First-principles data

* tetragonal In1 Ti8 in I4/mmm: r²SCAN lattice constant a 8.941 Å, lattice constant c 3.991 Å, density 5.182 g/cm³, mean distance to the nearest neighbour 2.844 Å
* hexagonal As2 Eu2 Zn1 in P6₃mc: PBE+U lattice constant a 4.389 Å, lattice constant c 16.11 Å
* S in Pnnm, at 1.5 GPa: r2SCAN+D3(BJ) lattice constant a 4.408 Å, lattice constant b 8.947 Å, lattice constant c 14.11 Å, density 2.296 g/cm³, mean distance to the nearest neighbour 2.044 Å, shortest distance from S to its first shell of neighbours 2.042 Å; vs expt.: S (Pnnm): a = 4.725, b = 9.104, c = 14.532 Å (diffraction, on the paper's own axes); S (cyclododecasulfur (S12), orthorhombic, Pnnm) at ambient pressure: density 2.02 g/cm³ (single crystal, X-ray)
* laitakarite (Bi₄Se₃): r2SCAN+D3(BJ) lattice constant a 4.268 Å, lattice constant c 40.78 Å, density 8.306 g/cm³, mean distance to the nearest neighbour 2.946 Å, shortest distance from Bi to its first shell of neighbours 2.884 Å, longest distance from Bi to its first shell of neighbours 3.084 Å; vs expt.: a = 4.27, c = 40 Å (hexagonal axes, R-3m, single crystal, X-ray diffraction)
* V3C in Cmcm: r²SCAN lattice constant a 2.983 Å, lattice constant b 8.485 Å, lattice constant c 6.806 Å, density 6.356 g/cm³, mean distance to the nearest neighbour 2.186 Å, shortest distance from V to another atom 2.138 Å
* LiH3N3C3Se3Cl in R3m, at 4 GPa: HSE06+D3 lattice constant a 8.670 Å, lattice constant c 9.946 Å, density 2.773 g/cm³, mean distance to the nearest neighbour 1.404 Å, change in volume -14.87 %
* monoclinic Hf2 N2 O1 in C2/m: r²SCAN lattice constant a 13.59 Å, lattice constant b 3.239 Å, lattice constant c 8.124 Å, density 11.36 g/cm³, mean distance to the nearest neighbour 2.114 Å, β of the conventional cell 100.4 °
* tetragonal Ca2 Cl1 Fe1 O3 in P4/nmm, +2% biaxial strain in the (001) plane: r²SCAN lattice constant a 3.913 Å, lattice constant c 13.43 Å, density 3.546 g/cm³, mean distance to the nearest neighbour 2.185 Å, shortest distance from O to its first shell of neighbours 1.870 Å, longest distance from O to its first shell of neighbours 1.982 Å; vs expt.: unstrained Ca2 Cl1 Fe1 O3 (P4/nmm): a = 3.839, c = 13.673 Å